Simulation summary

## Cu2O (space group Pn-3m), +1.6% biaxial strain in the (001) plane
CHGNet 0.3.0 (machine-learned potential) results
remark: without LO-TO splitting
top zone-centre optical mode: 533 cm-1
measured: unstrained Cu2O (cuprite, Pn-3m): highest zone-centre phonon 605 cm⁻¹ (single crystal, infrared reflectance with Kramers-Kronig transformation)

## PdCoNi2 (space group F-43m)
DFT (PBEsol) results
electronic density of states near the Fermi level (within about 0.2 eV): 1.364 states/eV per atom
average band velocity magnitude at EF: 2.151 10⁵ m/s
spin polarization near EF: -74.66 %
largest local magnetic moment (spin contribution): 1.954 μ_B

## Zn3Bi2 (space group Pn-3m), at 6 GPa
DFT (PBEsol) results
a-axis lattice constant: 6.220 Å
calculated density: 8.477 g/cm^3
avg. NN distance rNN: 2.693 Å
shortest Zn–neighbor distance in the first coordination shell: 2.693 Å
largest Zn–ligand distance in the first coordination shell: 2.693 Å
volumetric change: -9.991 %

## GeSi2O6 (space group C222)
r2SCANh results
calculated minimum direct band gap: 5.960 eV

## Pd8In2Se (space group P4/mmm)
DFT (LDA) results
a-axis lattice constant: 3.958 Å
lattice parameter c: 10.86 Å
calculated density: 11.32 g/cm^3
avg. NN distance rNN: 2.644 Å
measured: a = 4.005, c = 10.952 Å (powder diffraction)

## In2Ga3AuAs6 (space group P3m1)
DFT (r2SCAN) results
electronic density of states near the Fermi level (within about 0.4 eV): 0.240 states/eV per atom

## ScGe2SbS5, atomically thin sheet, +2% biaxial strain in its plane
hybrid DFT (HSE06) results
remark: doubtful
EA: 5.60 eV

## TiSi3O8 (space group R3m)
DFT (LDA) results
volume: 18.5 Å³ per atom

## Sc2InP3 (space group P-6m2)
DFT (r2SCAN) results
ΔHf: -0.99 eV atom⁻¹

## ordered Hf0.5Zr0.5S1.5Se0.5 (space group P3m1), +3.6% biaxial strain in the (0001) plane, other dimensions held
PBE+D3(BJ) results
lowest optical phonon frequency at Γ (imaginary shown as negative): 23.21 cm-1

## PbCuTe2 (space group P4/mmm)
DFT (r2SCAN) results
ΔHf: 0.02 eV atom⁻¹

## K4GaTaCl12 (space group R-3m)
PET-MAD-S 1.6 (machine-learned potential) results
volume: 27.7 Å³ per atom